Computed values

## AlCuFe4Te8 (space group P-42m)
PET-OMat-S (machine-learned potential) results
remark: not the ground state; without LO-TO splitting
top zone-centre optical mode: 275 cm-1

## GeSc4STe6 (space group P-3m1)
r2SCAN+rVV10 results
theoretical VBM–CBM gap: 0.27 eV

## zinc-blende lead telluride (space group F-43m)
r2SCAN+D3(BJ) results
average volume per atom: 47.4 Å^3/atom
measured: PbTe (Fm-3m): volume 29.18 Å³/atom (diffraction)

## HfSi8Zr3 (space group Pm)
r2SCAN+D3(BJ)-ATM results
electronic density of states near the Fermi level (within about 0.4 eV): 0.252 states/eV per atom

## SSe3SnW (space group Pm)
DFT (r2SCAN) results
remark: doubtful: it includes the strain energy of another functional's geometry
ΔEf: -0.38 eV atom⁻¹

## 1T-hafnium diselenide (space group P-3m1), +4.5% axial strain in the [1-100] direction
rev-vdW-DF2 results
remark: doubtful: two programs disagree under rev-vdW-DF2
strain energy Es: 16.30 meV per atom

## FeIn5Ru4 (space group P4/mmm)
MS-PBEl results
net magnetic moment μ: 0.27 μB/atom

## Be2Cd4HgMgTe8 (space group Imm2)
hybrid DFT (HSE06) results
average volume per atom: 31.5 Å^3/atom

## C16H24Cl2N2O4 (space group P-1), (001)-plane biaxial strain: -1%
rVV10 results
theoretical Eg^dir: 1.585 eV

## AgGd2Zn (space group P4/mmm), (001)-plane biaxial strain: -2%
PBEsol+U results
electronic density of states near the Fermi level (within about 0.2 eV): 0.748 states/eV per atom
Fermi-surface average of vF: 3.430 10⁵ m/s
degree of spin polarisation around EF: 29.53 %
maximum local spin moment: 7.033 Bohr magnetons

## Fe3Pt2 (space group P63/mmc)
DFT (r2SCAN) results
electronic density of states near the Fermi level (within about 0.2 eV): 0.891 states/eV per atom
degree of spin polarisation around EF: -57.20 %
maximum local spin moment: 3.307 Bohr magnetons

## Cl2HgPb2S2 (space group C2/m)
mBEEF results
remark: doubtful: it includes the strain energy of another functional's geometry
ΔEf: -0.74 eV atom⁻¹

## Sn5Cd2Se3Te4 (space group Imm2)
vdW-DF2 results
electronic density of states near the Fermi level (within about 0.4 eV): 0.179 states/eV per atom

## β-CuCNS (space group R3m), -0.8% uniaxial strain along [11-20]
hybrid DFT (HSE06) results
theoretical Eg^dir: 3.686 eV
mh* (harmonic average over directions): 0.691 mₑ
strain energy Es: 0.038 meV per atom
uniaxial stress σ (positive in tension): -0.260 GPa
measured: CuCNS (rhombohedral beta-CuCNS, R3m): smallest direct gap 3.84 eV (film, UV-vis absorption)

## rhombohedral CuO2Sc
DFT (r2SCAN) results
bulk elastic modulus: 149 GPa

## Cd6S7SeSn2 (space group P3m1)
hybrid DFT (HSE06) results
theoretical Eg^dir: 1.693 eV
optical transition energy (median): 5.681 eV